Formula & Symmetry & System & Functional & Remark & Result & experiment \\
\hline
orthorhombic CdCeCsSe3 & Cmcm & on the r2SCAN+rVV10 structure & LAK & - & theoretical energy band gap 0.71 eV & band gap 2.4 eV (orthorhombic) \\
cubic USi3 & Pm-3m & - & AM05 & - & average volume per atom 15.6 Å3/atom & volume 16.44 Å³/atom (diffraction) \\
rhombohedral CrBr3 & R-3 & - & revPBE & it relaxed far from the starting structure & magnetic moment 0.75 μB per atom & saturation moment per atom 0.75 μB (BiI3 type, saturation magnetization, easy axis c) \\
Cs2CdGe3Se8 & P212121 & - & LDA & - & average volume per atom 28.5 Å3/atom & volume 31.10 Å³/atom (293 K, diffraction) \\
half-Heusler CoZrSb & - & - & LAK & - & longitudinal acoustic velocity (v_L) 5.59 km/s; transverse sound speed c_T 3.26 km/s; Debye temp. 398 K & longitudinal speed of sound 5.54 km/s (give or take 0.39, at room temperature, by ultrasonic pulse-echo, on a polycrystal), transverse speed of sound 3.134 km/s (quoted via Li et al. 2015), Debye temperature 392 K (polycrystal, from elastic constants, from speeds of sound) \\
B11 AuTi & - & - & HSE06+D3 & - & average volume per atom 15.8 Å3/atom & AuTi (Pm-3m): volume 17.23 Å³/atom (diffraction) \\
β-AlK3F6 & - & - & HSE06+D3 & - & a-axis lattice constant 13.187 Å; unit cell dimension c 8.524 Å & - \\
monoclinic FeTe2O5Br & P21/c & - & HSEsol & - & magnetic moment 0.00 μB per atom & - \\
Tl2TeBr6 & P4/mnc & - & vdW-DF-cx & - & theoretical energy band gap 1.96 eV & optical gap 2.06 eV (optical) \\
Fe2MnGa & Fm-3m & - & PBE & - & E_f -0.07 eV/atom & - \\
CdI2-type CoBr2 & - & - & LAK & - & isotropic modulus of rigidity 9.99 GPa; polycrystalline elastic modulus E 26.3 GPa; ν (polycrystalline) 0.314; elastic constant C11 61.6 GPa; elastic constant C12 26.4 GPa; elastic constant C13 8.9 GPa & - \\
orthorhombic Lu7CsSe11 & Cmce & - & r2SCAN & - & a-axis lattice constant 15.941 Å; cell length b 13.889 Å; unit cell dimension c 19.573 Å & a = 15.849, b = 13.858, c = 19.509 Å (293 K, diffraction, on the paper's own axes) \\
MgO & Fm-3m & - & SCAN & - & compression modulus 175 GPa & bulk modulus 162 GPa (300 K) \\
Gd2CuO4 & I4/mmm & - & B3LYP & - & a-axis lattice constant 3.923 Å; unit cell dimension c 12.015 Å & a = 3.89, c = 11.85 Å (tetragonal) \\
normal spinel Fe2ZnO4 & - & - & revPBE+D3 & - & isotropic modulus of rigidity 56.8 GPa; polycrystalline elastic modulus E 152 GPa; ν (polycrystalline) 0.339; elastic constant C11 206 GPa; elastic constant C12 132 GPa; elastic constant C13 132 GPa & shear modulus 62.5 GPa (single crystal, Hill average of ultrasonic elastic constants of Watanabe et al.), C11 233.8 GPa (single crystal, 0 K, ultrasound velocity), C12 148.4 GPa (ultrasonic phase comparison) \\
jacobsite (Fe2MnO4) & - & - & r2SCAN+rVV10 & - & local spin moment on Mn 3.65 Bohr magnetons; local spin moment on Fe 3.85 Bohr magnetons & ordered moment 4.6 μB (spinel, powder, for Mn, 4.2 K, mean over tetrahedral A site, about 81% Mn, rest Fe, neutron diffraction), ordered moment 4.6 μB (spinel, for Fe, 4.2 K, octahedral B site, neutron diffraction) \\
orthorhombic GaLaO3 & - & - & B3LYP & - & compression modulus 164 GPa & bulk modulus 165 GPa (second-order Birch-Murnaghan fit to published V-P data) \\
GdCd4O(BO3)3 & Cm & - & rev-vdW-DF2 & - & a-axis lattice constant 7.953 Å; cell length b 15.764 Å; unit cell dimension c 3.537 Å; β angle 99.91 deg & - \\
wolframite WNiO4 & - & - & r2SCAN+rVV10 & - & a-axis lattice constant 4.562 Å; cell length b 5.642 Å; unit cell dimension c 4.889 Å; β angle 89.73 deg & a = 4.599, b = 5.664 Å (monoclinic wolframite, 300 K, powder XRD, on the paper's own axes) \\
BaMn2P2 & I4/mmm & - & PBEsol & - & E_f -0.81 eV/atom & - \\
cotunnite-type SrH2 & - & - & B3LYP & - & theoretical energy band gap 4.87 eV & - \\
MAX-phase V2GeC & - & - & LAK & the same as without the splitting, since it is a metal in LAK & highest zone-center phonon frequency with LO-TO splitting 661 1/cm & - \\
B1 NaF & - & - & PBEsol & - & average volume per atom 12.4 Å3/atom & volume 12.49 Å³/atom (341 K, diffraction) \\
foordite Nb2SnO6 & - & on the r2SCAN structure & LAK & - & theoretical min. direct gap 1.99 eV & - \\
zinc-blende CuCl & - & - & PBE+D3 & - & average volume per atom 19.0 Å3/atom & volume 19.90 Å³/atom (diffraction) \\
CaCu5-type Ni5La & P6/mmm & - & BLYP & - & magnetic moment 0.24 μB per atom & - \\
monoclinic SnTl2S3 & C2/m & on the r2SCAN+rVV10 structure & G0W0 from HSE06 & - & theoretical energy band gap 1.96 eV & band gap 1.44 eV (monoclinic) \\
CeN & Fm-3m & - & PBEsol & - & average volume per atom 15.5 Å3/atom & volume 15.73 Å³/atom (diffraction) \\
orthorhombic LuLa3Se6 & Pnnm & - & rev-vdW-DF2 & - & a-axis lattice constant 14.660 Å; cell length b 17.637 Å; unit cell dimension c 4.163 Å & a = 14.62, b = 17.574, c = 4.154 Å (single crystal, 193 K, single-crystal X-ray diffraction, on the paper's own axes) \\
monoclinic EuKGeS4 & P21 & - & PBE0 & - & theoretical min. direct gap 1.77 eV & band gap 1.71 eV \\
NaAl11O17 & P63/mmc & - & revPBE & - & compression modulus 145 GPa & bulk modulus 150 GPa (beta alumina, ceramic, nominal composition) \\
chalcopyrite-type ZnSiP2 & - & - & rev-vdW-DF2 & - & elastic constant C33 135 GPa; elastic constant C44 70.6 GPa; elastic constant C66 68.6 GPa & - \\